First-principles data

formula; symmetry; system; method; remark; result; lab value
9R-ZnS; -; neutral interstitial oxygen, calculated in a cell of 24 atoms; HSE06@PBE; -; "calculated widest gap near the Fermi level 3.171 eV; calculated gap between filled and empty levels 3.171 eV"; undoped ZnS (β, zincblende, F-43m): band gap = 3.84 eV
WSSe; Cm, No. 8; -; GFN1-xTB (tight binding); -; "calculated widest gap near the Fermi level 1.502 eV; calculated gap between filled and empty levels 1.502 eV"; WSSe (P3m1): optical gap = 1.84 eV (film, 1 layer, photoluminescence band centre)
InGaAl2O6; Cm, No. 8; neutral oxygen monovacancy (next to 1 Al and 2 Ga), calculated in a cell of 30 atoms; DFT (LDA); -; "calculated widest gap near the Fermi level 2.788 eV; calculated gap between filled and empty levels 2.788 eV"; -
α-Si3N4; -; substitutional carbon impurity at the nitrogen site (site 2 of 4), on 1 of 16 sublattice sites; PBE+D3(BJ); -; "calculated widest gap near the Fermi level 2.986 eV; calculated gap between filled and empty levels 0.000 eV"; undoped Si3N4 (P31c): optical gap = 5.6 eV (powder, diffuse reflectance edge)
MgZn2O3; Cm, No. 8; neutral oxygen monovacancy (site 2 of 6), calculated in a cell of 36 atoms; DFT-HSE06; -; "calculated widest gap near the Fermi level 2.762 eV; calculated gap between filled and empty levels 2.762 eV"; MgZn2O3 (alloy, P63mc): band gap = 3.99 eV (film, optical transmission)
tetragonal PbTiO3; -; -; rSCAN; -; "calculated widest gap near the Fermi level 2.054 eV; calculated gap between filled and empty levels 2.054 eV"; -
In3Al3SbP2As3; P31m, No. 157; substitutional gallium impurity at the aluminum site, on 1 of 9 sublattice sites; HSE06@PBE; -; "calculated widest gap near the Fermi level 1.572 eV; calculated gap between filled and empty levels 1.572 eV"; -
β-MoSi2; P6222, No. 180; substitutional tungsten impurity at the molybdenum site, on 1 of 9 sublattice sites; B3LYP; -; "calculated widest gap near the Fermi level 0.985 eV; calculated gap between filled and empty levels 0.985 eV"; -
WMoSe4; P-6m2; neutral W-on-Se antisite (next to 3 Mo), 24-atom cell; rev-vdW-DF2; -; "calculated widest gap near the Fermi level 0.653 eV; calculated gap between filled and empty levels 0.000 eV"; Mo0.5W0.5Se2 (monolayer, P63/mmc): optical gap = 1.63 eV (monolayer, 12 K, photoluminescence)
rock-salt NaI; -; -; HSEsol; -; "calculated widest gap near the Fermi level 4.647 eV; calculated gap between filled and empty levels 4.647 eV"; band gap = 5.9 eV (at an uncertain temperature)
In2AlAs3; Cm, No. 8; -; revPBE+D3(BJ); -; "calculated widest gap near the Fermi level 0.392 eV; calculated gap between filled and empty levels 0.392 eV"; -
ordered Mg0.75Zn0.25O; Cm, No. 8; -1.5% biaxial strain in the (11-20) plane; mBJ; -; "calculated widest gap near the Fermi level 3.984 eV; calculated gap between filled and empty levels 3.984 eV"; -
ordered AlAs0.25Sb0.75; I-42m, No. 121; -; HSE06@PBE; -; "calculated widest gap near the Fermi level 1.641 eV; calculated gap between filled and empty levels 1.641 eV"; -
W2Mo3S3Se7; Cm, No. 8; -; PBEsol0; -; "calculated widest gap near the Fermi level 2.154 eV; calculated gap between filled and empty levels 2.154 eV"; -
NaPt2Se3; P63mc, No. 186; substitutional antimony impurity at the selenium site (site 2 of 2), on 1 of 12 sublattice sites; r²SCANh; -; "calculated widest gap near the Fermi level 0.588 eV; calculated gap between filled and empty levels 0.000 eV"; -
BiSbSe2Te; R3m, No. 160; neutral tellurium-on-bismuth antisite, calculated in a cell of 35 atoms; PBE+D3(BJ); -; "calculated widest gap near the Fermi level 0.296 eV; calculated gap between filled and empty levels 0.000 eV"; undoped BiSbSe2Te (alloy, R-3m): band gap = 0.26 eV (5 K, onset of infrared transmittance)
zinc-blende ZnTe; -; -; PBE0@PBE; -; "calculated widest gap near the Fermi level 2.751 eV; calculated gap between filled and empty levels 2.751 eV"; band gap = 2.25 eV (sphalerite, at Γ)
AgCrS2; R3m, No. 160; neutral sulfur monovacancy (6-fold site), (0001)-oriented, in-plane biaxial strain of -2%, supercell size 28 atoms; PBEsol0; -; "calculated widest gap near the Fermi level 1.800 eV; calculated gap between filled and empty levels 1.800 eV; net spin moment of the cell 21 μB; largest spin moment on one atom 2.833 μB"; -
Zr2SiGeO8; C2, No. 5; -; PBE0@PBE; -; "calculated widest gap near the Fermi level 6.974 eV; calculated gap between filled and empty levels 6.974 eV"; -
InGaAlN3; P3m1, No. 156; -; HSE06@PBE; -; "calculated widest gap near the Fermi level 1.555 eV; calculated gap between filled and empty levels 1.555 eV"; -
Bi2Sb2As2Se2Te7; -; substitutional iodine impurity at the selenium site (6-fold site) in a sheet, on 1 of 4 sublattice sites; DFT-PBEsol; -; "calculated widest gap near the Fermi level 0.301 eV; calculated gap between filled and empty levels 0.000 eV"; -
ordered Mg0.5Zn0.5O; Cm, No. 8; substitutional indium impurity at the zinc site, in-plane biaxial strain of -1.5%, (10-10) orientation (pseudocubic {211}), 1-in-9 substitution; r²SCAN+D3(BJ); -; "calculated widest gap near the Fermi level 1.845 eV; calculated gap between filled and empty levels 0.000 eV"; Mg0.5Zn0.5O (alloy): band gap = 4.5 eV (film)
MgZn4O5; R3m; -; HSE06@PBE; -; "calculated widest gap near the Fermi level 2.657 eV; calculated gap between filled and empty levels 2.657 eV"; Zn0.8Mg0.2O (alloy, wurtzite, P63mc): optical gap = 3.75 eV (film, 300 K, nominal composition, Mg fraction 0.1725 by EDX, Tauc plot of absorption)
KTaO3; P4/mmm, No. 123; -1% biaxial strain in the (001) plane; DFT-r2SCAN; -; "calculated widest gap near the Fermi level 2.551 eV; calculated gap between filled and empty levels 2.551 eV"; unstrained KTaO3 (perovskite, Pm-3m): band gap = 3.6 eV
ordered Mg0.5Zn0.5Te; P3m1, No. 156; -; WC; -; "calculated widest gap near the Fermi level 1.360 eV; calculated gap between filled and empty levels 1.360 eV"; -
cristobalite-type BPO4; I-4, No. 82; substitutional germanium impurity at the boron site, on 1 of 5 sublattice sites; PBE0; -; "calculated widest gap near the Fermi level 4.275 eV; calculated gap between filled and empty levels 2.361 eV; net spin moment of the cell 1 μB; largest spin moment on one atom 0.326 μB"; -
half-Heusler YPtSb; -; substitutional scandium impurity at the yttrium site, on 1 of 8 sublattice sites; DFT-HSE06; -; "calculated widest gap near the Fermi level 0.757 eV; calculated gap between filled and empty levels 0.757 eV"; undoped YPtSb (F-43m): band gap = 0.16 eV (high-temperature resistivity)
GaAlO3; R32; Ge substituting for Ga, 25% Ge; DFT-PBE; doubtful: the moment doesn't fit the electron count, so bands are partly filled on this k-mesh; "calculated widest gap near the Fermi level 2.636 eV; calculated gap between filled and empty levels 0.000 eV"; GaAlO3 (alloy, R-3c): band gap = 6.45 eV (film, XPS energy-loss onset)
AlB2N3; Cm, No. 8; neutral aluminum-on-boron antisite, calculated in a cell of 36 atoms; PBE0@PBE; -; "calculated widest gap near the Fermi level 5.196 eV; calculated gap between filled and empty levels 5.196 eV"; -
Ba2PbTiO6; P4mm, No. 99; neutral titanium monovacancy, calculated in a cell of 40 atoms; DFT-PBE; -; "calculated widest gap near the Fermi level 1.428 eV; calculated gap between filled and empty levels 0.000 eV"; -
LaAsTe; Pnma, No. 62; neutral arsenic-on-tellurium antisite, calculated in a cell of 24 atoms; DFT-r2SCAN; -; "calculated widest gap near the Fermi level 0.210 eV; calculated gap between filled and empty levels 0.000 eV"; -
Si3As4; P-43m, No. 215; -; DFT-HSE06; -; "calculated widest gap near the Fermi level 0.790 eV; calculated gap between filled and empty levels 0.790 eV"; -